Compound & Space group & System & lab value & Theory & Result \\
\hline
Cu1 Na1 Se3 Zr1 & Cmcm & - & - & PBE & magnetic moment 0.00 Bohr magnetons per atom \\
Al1 Cr1 Si1 & P4/mmm & - & - & r2SCAN & magnetic moment 0.00 Bohr magnetons per atom \\
Pt1 U1 & Cmcm & no spin & Pt1 U1 (Cmcm): volume = 21.93 Å³/atom (diffraction) & r2SCAN & average volume per atom 20.8 Å3/atom \\
CrIrSi & Pnma & - & - & r2SCAN & magnetic moment 0.00 Bohr magnetons per atom \\
dimanganese boride & I4/mcm & - & - & PBE & G 168 GPa; E-modulus 412 GPa \\
AgRhRuBr6 & Fdd2 & - & - & HSE06 & theoretical band gap 1.49 eV \\
Co1 F6 K2 Mg1 & P4/mmm & - & - & r2SCAN+U & theoretical direct gap E$_g$^dir 3.91 eV \\
Sr3Zn2Sn2N6 & R-3m & - & - & r2SCAN+rVV10 & K$_0$ 139 GPa \\
La3 P2 Pd3 Sb1 & P6$_3$mc & - & - & r2SCAN & D$_{calc}$ 7.47 g/cm³; energy above the convex hull of competing phases 43 meV atom⁻¹; cohesive energy per atom 5.05 eV atom⁻¹; DOS at the Fermi level 0.25 per eV per atom \\
Cs1 O3 Re1 S1 & Pnma & - & - & r2SCAN & theoretical direct gap E$_g$^dir 3.12 eV \\
C2 Ta1 Ti1 & P6$_3$/mmc & - & - & r2SCAN & average volume per atom 10.6 Å3/atom \\
Fe4 K1 S5 & C2/m & - & - & r2SCAN & formation enthalpy -0.76 eV atom⁻¹ \\
Cl7 Cr1 Li1 Mo1 & C2 & - & - & r2SCAN & average volume per atom 23.2 Å3/atom \\
double perovskite strontium yttrium tantalate & - & - & - & r2SCAN & D$_{calc}$ 6.38 g/cm³; energy above the convex hull of competing phases -50 meV atom⁻¹; cohesive energy per atom 6.74 eV atom⁻¹ \\
rubidium hexafluoroniobate(V) & Fm$\bar{3}$m & - & - & r2SCAN & D$_{calc}$ 2.31 g/cm³; cohesive energy per atom 4.94 eV atom⁻¹ \\
La1 Sc1 Se3 & Pnma & - & - & HSE06 with spin-orbit coupling & offset of the lowest direct bandgap above the fundamental bandgap (HSE06 hybrid functional with spin–orbit interaction) 0.00 eV; spin–orbit lowering of the HSE06 gap E$_g$ 0.12 eV \\